Calculations on monoclinic Ge4SSe2Te in Pm, monoclinic with DFT-LDA yield a hole mass (harmonic mean over directions) of 0.538 m_e.

Calculations on tetragonal MgYLuO4 in I4mm, tetragonal with DFT-LDA yield a formation energy of -3.42 eV/atom.

With PET-MAD-S 1.6 (machine-learned potential), we obtain for orthorhombic TiSn3O8 in Immm, orthorhombic (uniaxial ε_[100] = -4.5%, ε⊥ = 0) (remark: without LO-TO splitting) a highest zone-center phonon frequency of 825 cm-1.

With PET-OMAD-S (machine-learned potential), we obtain for cubic dimagnesium silicide (Mg2Si) in Fm-3m, cubic a shear modulus (Hill average) of 40.95 GPa, a Young's modulus (Hill average) of 97.18 GPa, an elastic constant C11 of 107.3 GPa, an elastic constant C12 of 23.81 GPa, an elastic constant C44 of 40.43 GPa and a Poisson's ratio (Hill average) of 0.186. Experimentally, Mg2Si (Fm-3m) has a shear modulus of 47.6 GPa (Voigt average from measured stiffnesses), a Young's modulus of 120 GPa (antifluorite), a C11 of 121 GPa, a C12 of 22 GPa, a C44 of 46.4 GPa (300 K) and a Poisson's ratio of 0.18.

With GGA-PBE, we obtain for antifluorite K2O in Fm-3m (remark: doubtful) a hole mass (harmonic mean over directions) of 4.321 m_e.

With GGA-PBE, we obtain for orthorhombic Bi2TiInO6 in Amm2, orthorhombic (remark: doubtful: it includes the strain energy of another functional's geometry) a formation energy of -1.61 eV/atom.

With PET-MAD-S 1.6 (machine-learned potential), we obtain for rhombohedral Zn2SeTe in R3m, rhombohedral (ε_biax = -3% in the (0001) plane) a volume of 24.5 Å³/atom.

Calculations on tetragonal Ge2SSe in P4/nmm, tetragonal with r²SCAN yield a volume of 22.5 Å³/atom.

With GGA-PBEsol, we obtain for MnFe2Ni9 in Cmmm (-1.5% biaxial strain in the (001) plane) a density of states within about 0.4 eV of the Fermi level of 0.842 states/eV per atom, a spin polarisation near the Fermi level of -32.32 %, a largest spin moment on one atom of 3.192 μB, an energy relative to the unstrained cell of 4.288 meV/atom and a mean in-plane stress, positive in tension of -4.569 GPa.

Calculations on a two-dimensional crystal of moly disulfide (MoS2) with HSE06@PBE yield an ionization energy of 6.08 eV.

With PBE+D3(BJ), we obtain for Hf2ZrS6 in C2/m (-4.5% biaxial strain in the (001) plane) a lowest optical phonon at the zone centre (negative if imaginary) of 54.51 cm⁻¹.

With MACE-MPA-0 (machine-learned potential), we obtain for orthorhombic Ti2Pt2GeSi in Pmn2_1, orthorhombic (under uniaxial strain of -1% in the [010] direction) an energy relative to the unstrained cell of 0.759 meV/atom and a uniaxial stress, positive in tension of -1.583 GPa.